First-principles data

crystal  space group  case  lab value  functional  remark  result
ZrSnSe3  Pnma  start: r²SCAN  band gap 1.07 eV (orthorhombic needle-like phase, powder, diffuse reflectance)  GW (G0W0@r2SCAN)  -  computed bandgap 1.4 eV
Mg1 N1 O2 Ta1  P-1  -  -  HSE06  -  computed minimum direct band gap 4.43 eV; ρ_calc 7.41 g/cm³; ΔE vs. competing phases 79 meV/atom
Co1 H6 K1 Mg1  C2/m  -  -  PBE  -  ρ_calc 1.72 g/cm³; cohesion energy 2.54 eV per atom
Cd1 Cu1 Pt2  P4/mmm  -  -  r2SCAN  -  formation energy per atom -0.3 eV per atom
CdNi2O4  I41/amd  -  -  r2SCAN+U+rVV10  -  ρ_calc 6.42 g/cm³; ΔE vs. competing phases 33 meV/atom
Tm4SiN3  P63/mmc  -  -  r2SCAN  4f moments left out  net magnetization 0.0 μB/atom
Ni3UO6  P-1  -  -  r2SCAN+rVV10  -  formation energy per atom -2.0 eV per atom
Cr3 O8  P21/c  -  -  r2SCAN+U  -  maximum local magnetic moment 1.65 μB; Js 0.00 T; energy change from FM to the most stable non-FM ordering -3 meV per magnetic atom
Mg7 S10 Y2  Cm  -  -  HSE06  -  computed minimum direct band gap 3.09 eV; ρ_calc 2.95 g/cm³; ΔE vs. competing phases 32 meV/atom
Ba2 H6 Hg1  Fm-3m  -  -  r2SCAN  -  formation energy per atom -0.3 eV per atom
B2 Na1 Rh3  P6/mmm  -  -  r2SCAN  -  ρ_calc 7.68 g/cm³; ΔE vs. competing phases -92 meV/atom; cohesion energy 5.37 eV per atom; total density of states (TDOS) at EF 0.27 per eV per atom
Br2 Cl2 Fr2 Pd1  Cmce  -  -  r2SCAN+rVV10  -  formation energy per atom -1.5 eV per atom
Fe1 I4 Rb2  P-1  -  -  r2SCAN+U+rVV10  -  net magnetization 0.0 μB/atom
Pt1 Sn1 Y1  F-43m  -  -  PBE  -  net magnetization 0.0 μB/atom
Ba2 In1 Tl1  Fm-3m  -  -  r2SCAN  -  net magnetization 0.0 μB/atom
MnAl2O4 spinel  -  start: r²SCAN  -  spin-polarised G0W0@r2SCAN  -  G0W0 quasiparticle energy of the lowest unoccupied d level measured from EC (r2SCAN start) 1.63 eV
Lu6 O18 Sc5 Tl1  Pc  -  -  HSE06  -  computed bandgap 3.8 eV
Ba5In4Te4S7  Imm2  -  -  PBE  -  net magnetization 0.0 μB/atom
Lu2 Mn3 Ru1  P63/mmc  -  -  r2SCAN  -  maximum local magnetic moment 3.51 μB; Js 0.00 T; magnitude of the spin polarization at the Fermi level 0.0 %; energy change from FM to the most stable non-FM ordering -245 meV per magnetic atom
Ac1 Cu1 Nb2 O7  P4/mmm  -  -  HSE06  -  computed minimum direct band gap 2.48 eV
Ag2 Cs1 F7  C2/c  -  -  HSE06  -  computed bandgap 3.0 eV
Cd1 Li2 Ni5 Sn2  R3m  -  -  r2SCAN  -  V/N 14 Å³/atom
Bi3 Ca1 K2  P63/mmc  -  -  PBE  -  formation energy per atom -0.5 eV per atom
F3 Fe1  Cmcm  -  F3 Fe1 (R-3c): cohesive energy 4.25 eV per atom (heats of formation); F3 Fe1 (hexagonal): density 3.52 g/cm³  r2SCAN  -  ρ_calc 3.46 g/cm³; ΔE vs. competing phases 97 meV/atom; cohesion energy 4.35 eV per atom
K2 S5 Sn2  C2/c  -  -  r2SCAN+rVV10  -  formation energy per atom -0.9 eV per atom
Ruddlesden–Popper Cs2PbI2Cl2  -  -  optical gap 3.01 eV (diffuse reflectance)  DD-r2SCANH with spin-orbit coupling  -  computed bandgap 3.3 eV
Br2 Cs1 F1  P21/m  -  -  r2SCAN+rVV10  -  formation energy per atom -1.5 eV per atom
B4 Ir4 La1  P42/n  NM calculation  -  PBE  -  bulk modulus 230 GPa
Ag1 Dy1 S2  R-3m  -  -  vdW-DF3-opt2  4f moments left out  net magnetization 0.0 μB/atom
Ni2 Sc5 Y1  Amm2  -  -  PBE  -  ρ_calc 4.13 g/cm³; ΔE vs. competing phases 40 meV/atom; cohesion energy 4.53 eV per atom; total density of states (TDOS) at EF 1.61 per eV per atom
Ca1 In2 Te4  I422  -  -  r2SCAN+rVV10  -  formation energy per atom -0.8 eV per atom
Li3InO3  P-31c  -  Li3InO3 (P-3c1): volume 9.91 Å³/atom (diffraction)  r2SCAN  -  V/N 10 Å³/atom